Experiment gives Ir5VSc2B2 (P4/mbm) a volume of 13.45 Å³/atom (diffraction). When Ir5VSc2B2 (P4/mbm) is calculated with r2SCAN, the V/N is 13 Å3/atom. We ran r²SCAN+rVV10 on ScCeSb (I4/mmm) and found that its V/N is 28 Å3/atom. We ran r²SCAN+rVV10 on Bi2In3S7 (Cmc21) and found that its V/N is 25 Å3/atom. We ran r2SCAN on Hf2Sn (P63/mmc) and found that its V/N is 21 Å3/atom.